## delafossite AgGaO2 [No. 166], start: r²SCAN
GW (G0W0 from r2SCAN) results
theoretical band gap: 2.15 eV
observed: band gap = 2.38 eV (α, delafossite)

## ThOs4B4 [No. 86]
DFT-r2SCAN results
theoretical band gap: 0.00 eV

## B2AsP [No. 122]
G0W0 with spin-orbit coupling results
theoretical band gap: 2.01 eV

## Mn3V2O8 [Cmce]
r2SCAN+U results
theoretical band gap: 2.02 eV

## MgV47N24 [No. 8]
DFT-r2SCAN results
theoretical band gap: 0.00 eV

## Zn2SnGeP4 [No. 82]
QSGW results
theoretical band gap: 2.22 eV

## TaOI2 [No. 12]
DD-r2SCANH with spin-orbit coupling results
theoretical band gap: 1.96 eV

## pyrophanite (MnTiO3) [R-3]
DFT-HSE06 results
theoretical band gap: 3.41 eV

## rock-salt ZnO
an optimally tuned hybrid with spin-orbit coupling results
theoretical band gap: 3.18 eV
observed: ZnO (phase not stated): band gap = 3.2 eV (probably optical gap)

## SnNb2O6 [No. 15]
an optimally tuned hybrid with spin-orbit coupling results
theoretical band gap: 3.05 eV
observed: band gap = 2.3 eV

## DyCuOSe [No. 129]
DFT-HSE06 results
remark: 4f levels left out
theoretical band gap: 2.35 eV

## BeSiP2 [No. 122]
DD-RSH-CAM results
theoretical band gap: 1.93 eV

## BaNi2(AsO4)2 [No. 148]
DFT-r2SCAN results
theoretical band gap: 3.02 eV

## BaGe [No. 63]
DFT-r2SCAN results
theoretical band gap: 0.00 eV

## K2Cd3GeP4 [No. 164]
TASK results
theoretical band gap: 0.79 eV

## BaGa2B2O7 [No. 63]
DFT-HSE06 results
theoretical band gap: 6.10 eV

## tetragonal TlInTe2 [No. 140]
DFT-r2SCAN results
theoretical band gap: 0.91 eV
observed: band gap = 0.86 eV (indirect)

## Fe8RuSe15 [No. 146]
DFT-HSE06 results
theoretical band gap: 1.50 eV

## BiSb3S6 [No. 11]
r2SCAN+rVV10 results
theoretical band gap: 0.98 eV

## Zr4N [No. 221], NM calculation
DFT-r2SCAN results
theoretical band gap: 0.00 eV

## stannite CuZn2GaSe4
DFT-HSE06 results
theoretical band gap: 1.76 eV

## Cs3CdTe3 [No. 12]
DFT-HSE06 results
theoretical band gap: 1.70 eV

## CuCd2InS4 [No. 82]
DFT-HSE06 results
theoretical band gap: 1.46 eV

## K4CdAs2 [No. 166]
G0W0 with spin-orbit coupling results
theoretical band gap: 1.71 eV

## In2SeS [P3m1]
r2SCAN+rVV10 results
theoretical band gap: 0.75 eV

## ZrOS [No. 198]
DFT-HSE06 results
theoretical band gap: 3.55 eV

## Ga2Si2O7 [P-1]
DFT-r2SCAN results
theoretical band gap: 4.51 eV

## Y6RuO12 [R-3]
DFT-HSE06 results
theoretical band gap: 1.08 eV

## Y2Se5O13 [No. 2]
DFT-HSE06 results
theoretical band gap: 4.46 eV

## Zr2TaTe6 [C2/m]
DFT-r2SCAN results
theoretical band gap: 0.00 eV

## TaNbO4 [No. 12]
G0W0 with spin-orbit coupling results
theoretical band gap: 0.82 eV

## K2HfO3 [No. 193]
DFT-HSE06 results
theoretical band gap: 5.92 eV